DFT results

crystal  space group  functional  remark  result  experimental value
hexagonal ordered CeGe0.5Si1.5  P-6m2, hexagonal  phonons alone in PBEsol, at 300 K  -  electron mean free path λ (300 K) 6.2 nm  -
cubic ZrSn  F-43m, cubic  r2SCAN+rVV10 with independent particles and G0W0's gap, where absorption reaches 1 per μm  -  threshold energy hν for an absorption coefficient of 1 per micron 0.54 eV  -
orthorhombic K3Y(BO3)2  Pnnm, orthorhombic  a learned potential, at 300 K with vibrations, on a structure that the potential relaxed and DFT didn't  -  volume at 300 K from a machine-learned potential including vibrational effects 14.65 A^3/atom  -
tetragonal (H3O)ReO4  P41, tetragonal  r2SCAN+rVV10  -  density ρ 4.48 g/cm^3; decomposition energy ΔEd (compound minus competing phases) -2 meV atom⁻¹; cohesive energy 4.63 eV per atom  -
RhSeBr  P63mc  an independent-particle absorption spectrum (r2SCAN, shifted to HSE06's gap)  by direct transitions alone, 0.30 eV above the indirect gap  threshold energy hν for an absorption coefficient of 1 per micron 2.14 eV  -
BiB2O4F  P32  HSE06  -  average volume per atom 11 A^3/atom  volume = 10.52 Å³/atom (diffraction)
monoclinic CdBe(SCN)4  P21, monoclinic  r2SCAN  -  density ρ 1.65 g/cm^3; cohesive energy 4.78 eV per atom  -
cubic Nb8C7  Fm-3m, cubic  r2SCAN  -  magnetic moment per atom 0.0 μB/atom  -